Crystal  Case  Functional  Remark  Result  experiment
NaCl-type yttrium monotelluride  -  PET-MAD-S 1.6 (machine-learned potential)  -  volume 29.1 Å³/atom  volume = 28.57 Å³/atom (diffraction)
α-titanium trichloride  free-standing 2D crystal, 1-layer  PET-OMat-S (machine-learned potential)  doubtful: it includes the strain energy of another functional's geometry  formation energy -1.81 eV/atom  -